DFT results

With GGA-PBEsol, we obtain for ordered Ta0.2Nb0.8C in C2/m, monoclinic a volume of 11.0 Å³ per atom.

With AM05, we obtain for KGeI2Br in P4/mmm, tetragonal a volume of 37.9 Å³ per atom.

Calculations on ScBN2 in P3m1, trigonal with PET-OMAD-S (machine-learned potential) yield a volume of 10.0 Å³ per atom.

Calculations on HfZrTi2O8 in Pm (+1% uniaxial strain along [001]) with PET-OMAD-S (machine-learned potential) yield a volume of 18.5 Å³ per atom.

Calculations on CaCo2O4 in Fd-3m, cubic with r²SCAN yield a volume of 10.7 Å³ per atom.

With GGA-PBE, we obtain for ordered Ge0.5Si0.5C in R3m, rhombohedral a volume of 11.8 Å³ per atom.

With GGA-PBEsol, we obtain for γ-tungsten trioxide (+0.8% biaxial strain in the (001) plane) a volume of 13.9 Å³ per atom. In experiments on unstrained WO3 (P21/c), the volume is 13.22 Å³/atom (diffraction).

Calculations on In2CN in R-3m with GGA-PBE yield a volume of 13.6 Å³ per atom.

Calculations on WN (tungsten mononitride) in P63/mmc, hexagonal (+3% biaxial strain in the (0001) plane) with GGA-PBEsol yield a volume of 10.4 Å³ per atom. Experimentally, unstrained WN (P-6m2) has a volume of 10.23 Å³/atom (diffraction).

With rev-vdW-DF2, we obtain for AlBN2 in Cm a volume of 9.4 Å³ per atom.

Calculations on Na4CuPdF8 in P-1 (-1.2% biaxial strain in the (001) plane) with GGA-PBEsol yield a volume of 12.7 Å³ per atom.

Calculations on AgCuBi2 in Immm, orthorhombic with GGA-PBE yield a volume of 24.8 Å³ per atom.